Within MACE-MPA-0 (machine-learned potential), MnFeCo3Pd3 in P4mm (+0.8% biaxial strain in the (001) plane) is found to have a cell volume per atom of 13 Å^3/atom.
Within DFT-PBEsol, Al3As6Ga2In in #8 is found to have a cell volume per atom of 24 Å^3/atom.
Experiment gives unstrained Cu3AsS4 (Pmn21) a volume of 18.46 Å³/atom (diffraction). Within DFT-PBE, Cu3AsS4 in Pmn21 (+1% biaxial strain in the (001) plane) is found to have a cell volume per atom of 19 Å^3/atom.
Hf3Ti3N4 in R32 (at 4 GPa) was studied in PET-OMat-S (machine-learned potential), where its cell volume per atom equals 12 Å^3/atom.
Within WC, NbP2Ta in #44 ((010) plane strained biaxially by +1%) is found to have a cell volume per atom of 16 Å^3/atom.
AlGa2P3 in #9 (uniaxial strain ε = +0.75% along [001]) was studied in SevenNet-0 (machine-learned potential), where its cell volume per atom equals 21 Å^3/atom.
Within PET-MAD-S 1.6 (machine-learned potential), As2B3Sb in #44 is found to have a cell volume per atom of 15 Å^3/atom.
Al2SbAs in P-4m2 (P-4m2 order) was studied in DFT-PBEsol, where its cell volume per atom equals 26 Å^3/atom.
AgCrSeTe in #160 (under an applied pressure of 8 GPa) was studied in CHGNet 0.3.0 (machine-learned potential), where its cell volume per atom equals 22 Å^3/atom.
Measurements on Os (P63/mmc) find a volume of 13.98 Å³/atom (diffraction). Os in P63/mmc was studied in rev-vdW-DF2, where its cell volume per atom equals 14 Å^3/atom.
Within PBE+U, K14Ni2O9 in #1 is found to have a cell volume per atom of 21 Å^3/atom.
In experiments on MnSn2 (I4/mcm), the volume is 19.94 Å³/atom (157 K, diffraction). MnSn2 in #140 was studied in revTPSS, where its cell volume per atom equals 19 Å^3/atom.
Within LAK, AlGaO6Sc2 in #146 is found to have a cell volume per atom of 11 Å^3/atom.
AgNi2Sn in #225 (uniaxial strain ε = -1.5% along [111]) was studied in PET-MAD-S 1.6 (machine-learned potential), where its cell volume per atom equals 14 Å^3/atom.
Within GFN1-xTB (tight binding), WSSe in R3m is found to have a cell volume per atom of 18 Å^3/atom.
GaInO6Zn3 in #160 was studied in DFT-PBEsol, where its cell volume per atom equals 12 Å^3/atom.
CoNi2Si6 in #71 was studied in DFT-PBEsol, where its cell volume per atom equals 13 Å^3/atom.
Within PET-OMAD-S (machine-learned potential), GeMo3Ta3Zn in #146 is found to have a cell volume per atom of 16 Å^3/atom.
Cr3Na2O8Sb in #166 was studied in PBE+U, where its cell volume per atom equals 12 Å^3/atom.
Gd3ZrBi5 in P63/mcm was studied in PBE+U, where its cell volume per atom equals 29 Å^3/atom.
Within DFT-r2SCAN, MoNb in #166 is found to have a cell volume per atom of 17 Å^3/atom.
Within DFT-PBEsol, Cu3NbTi in #107 ((001) plane strained biaxially by +0.5%) is found to have a cell volume per atom of 14 Å^3/atom.
Within PET-OMat-S (machine-learned potential), Mo2N5W3 in #187 is found to have a cell volume per atom of 10 Å^3/atom.
Ag2CdPb in #225 was studied in DFT-PBEsol, where its cell volume per atom equals 21 Å^3/atom.